Volume: calculated and measured

double perovskite Cs2NaFeCl6 (Fm-3m)
- calculated, hybrid DFT (HSE06): 28.51 Å³/atom
- calculated, PBE0: 28.43 Å³/atom
- calculated, DFT-PBE: 29.13 Å³/atom
- calculated, DFT (r2SCAN): 27.83 Å³/atom
- calculated, DFT (LDA): 25.13 Å³/atom
- experiment: 27.64 Å³/atom (300 K, diffraction)

SiO2 (Cm)
- calculated, r2SCAN+rVV10: 18.32 Å³/atom
- calculated, DFT-PBE: 19.31 Å³/atom
- calculated, MACE-MPA-0 (machine-learned potential): 19.33 Å³/atom
- calculated, DFT (r2SCAN): 18.79 Å³/atom
- calculated, non-SCC DFTB (tight binding): 17.53 Å³/atom
- experiment: 18.43 Å³/atom (298 K, diffraction)

BaTe3O7 (P21/c)
- calculated, hybrid DFT (HSE06): 16.94 Å³/atom
- calculated, DFT (r2SCAN): 16.65 Å³/atom
- experiment: 16.41 Å³/atom (293 K, diffraction)

fcc ErH2
- calculated, SevenNet-l3i5 (machine-learned potential): 11.25 Å³/atom
- calculated, DFT-PBE: 11.21 Å³/atom
- calculated, SevenNet-0 (machine-learned potential): 11.25 Å³/atom
- calculated, DFT-PBEsol: 11.36 Å³/atom
- calculated, DFT (r2SCAN): 11.06 Å³/atom
- experiment: 11.20 Å³/atom (diffraction)